Calculated properties

[r²SCAN] Ag2Cu3InSn2 [Pm]: lattice constant a = 5.356 Å, lattice parameter b = 4.192 Å, unit cell dimension c = 6.464 Å, mass density = 8.751 g/cm³, average distance from each atom to its closest neighbor = 2.649 Å, lattice parameter β (conventional cell) = 97.40 deg
[r²SCAN] AlW2Mo3 [Pm], +2% biaxial strain in the (100) plane, other dimensions held: density of states within about 0.2 eV of the Fermi energy = 0.523 states/eV per atom, E_strained − E_unstrained = 21.66 meV atom⁻¹, mean in-plane stress (negative in compression) = 10.82 GPa
[PBE] In4Ga3AlN8 [Pm], applied [001]–[010] shear of +4.5%: average distance from each atom to its closest neighbor = 2.011 Å, shortest bond length from In to its first coordination sphere = 2.109 Å, distance from In to its farthest first-shell neighbor = 2.241 Å
[PBEsol] BiSbSe3, sheet: conduction-band effective mass = 0.11 m₀
[PBE] TaNi3 [Pmmn], uniaxial strain ε = +0.5% along [001]: average volume per atom = 12.4 Å^3/atom [experimental value: unstrained TaNi3 (Pmmn): volume 12.34 Å³/atom (diffraction)]
[PBEsol0] TiSiO4 [C2]: calculated VBM–CBM gap = 6.18 eV
[PBEsol] K3NaTe2O6 [P-3], -2.4% biaxial strain in the (0001) plane: conduction-band effective mass = 1.15 m₀
[PBE0@PBE] LiBiO3 [R-3]: calculated VBM–CBM gap = 3.33 eV [experimental value: LiBiO3 (Pccn): optical gap 1.63 eV (diffuse reflectance)]
[r²SCAN] HfSnW2N4O4 [Cm] (remark: doubtful: it includes the strain energy of another functional's geometry): ΔHf = -1.45 eV per atom
[PBE] AgTaO3 [R3c]: mass density = 8.977 g/cm³, average distance from each atom to its closest neighbor = 2.081 Å, lattice constant a = 5.565 Å, unit cell dimension c = 13.94 Å, average of the 6 shortest interatomic distances from the Ag site = 2.639 Å [experimental value: a = 5.528, c = 13.716 Å (trigonal); AgTaO3 (perovskite type): density 9.244 g/cm³ (X-ray cell volume)]
[SevenNet-l3i5 (machine-learned potential)] Ag2InGaTe4 [Ama2]: ΔHf = -0.26 eV per atom
[PBEsol] Ge2V2Te5 [P-3m1], P-3m1 order with 0% unlike pairs: total magnetic moment per atom = 0.56 μ_B/atom
[GW (G0W0 from PBE)] Sn3PtS6Se2 [Cm], at 3 gigapascals: calculated smallest direct gap = 1.293 eV
[SevenNet-0 (machine-learned potential)] Cu2ScGaO4 [P-3m1]: ΔHf = -1.86 eV per atom
[PBEsol] Li2Pt7Pd7 [C2], (001) biaxial strain, ε = +0.5%: lattice constant a = 9.505 Å, lattice parameter b = 5.472 Å, unit cell dimension c = 9.412 Å, mass density = 15.29 g/cm³, average distance from each atom to its closest neighbor = 2.702 Å, shortest bond length from Pd to its first coordination sphere = 2.686 Å
[PBEsol] Ag2CuSn [Pmm2], uniaxial strain ε = -1% along [001]: density of states within about 0.2 eV of the Fermi energy = 0.261 states/eV per atom, E_strained − E_unstrained = 0.407 meV atom⁻¹, uniaxial stress (+ tensile, − compressive) = -0.721 GPa
[LDA (VWN)] LaZrBr2 [R3m], (0001) biaxial strain, ε = +1% (remark: doubtful: the average over energy may be far from the value at the Fermi level itself, and can even change the other way): density of states within about 0.2 eV of the Fermi energy = 1.172 states/eV per atom
[GFN1-xTB (tight binding)] CoNiSi4 [C2/m], +3% biaxial strain in the (001) plane: average volume per atom = 14.5 Å^3/atom
[PBE] spinel CdAl2O4 [Fd-3m]: conduction-band effective mass = 0.30 m₀
[PBEsol] SnSi6Ge7 [C2]: average volume per atom = 22.1 Å^3/atom
[PBEsol] MoFeB2 [Pmc2_1], at the lattice parameters of CrFeB2: density of states within about 0.2 eV of the Fermi energy = 0.609 states/eV per atom, spin polarization ratio near the Fermi energy = -38.25 %, largest local magnetic moment (spin contribution) = 1.068 μ_B
[PBEsol] Mn3PtN [R-3m], +2% biaxial strain in the (10-10) plane: average volume per atom = 11.1 Å^3/atom [experimental value: unstrained Mn3PtN (Pm-3m): volume 12.53 Å³/atom (diffraction)]
[SevenNet-l3i5 (machine-learned potential)] Co5NiGe3Si3 [Imm2] (remark: doubtful: it relaxed to a cell whose proportions differ from the given one's by over 8%): ΔHf = -0.23 eV per atom
[PBE] HfSi5C4Ge2 [Pmm2], (100) biaxial strain, ε = +1.6%: average volume per atom = 14.8 Å^3/atom
[revPBE] Mn2SO4 [P2/c], at the lattice parameters of Zn2SO4: total magnetic moment per atom = 1.42 μ_B/atom
[PBEsol] cubic SrTiO3: average volume per atom = 11.8 Å^3/atom [experimental value: volume 11.91 Å³/atom (diffraction)]
[MACE-MPA-0 (machine-learned potential)] Hf4CN3 [I4/mmm], at 4 gigapascals: average volume per atom = 11.6 Å^3/atom
[LAK] HfTaGeO6 [Imm2], at 5 gigapascals: calculated VBM–CBM gap = 0.00 eV
[LDA] TlAlSb2 [P-4m2]: lowest optical phonon frequency at Γ (imaginary shown as negative) = 35.62 1/cm
[PBE+U] Li4TiO4 [Cmcm], uniaxial strain ε = +0.5% along [001] (remark: doubtful: the k-points may have missed a band edge, or a crossing of bands): conduction-band effective mass = 2.22 m₀
[PBE] EuSnNAs [P3m1]: total magnetic moment per atom = 1.76 μ_B/atom
[PBE] ZnV2O6 [C2], (001) biaxial strain, ε = +0.8% (remark: doubtful: this method may have relaxed the cell to another structure than the given one): distance from Zn to its farthest first-shell neighbor = 1.962 Å, out-of-plane strain normal to (001) = -0.539 %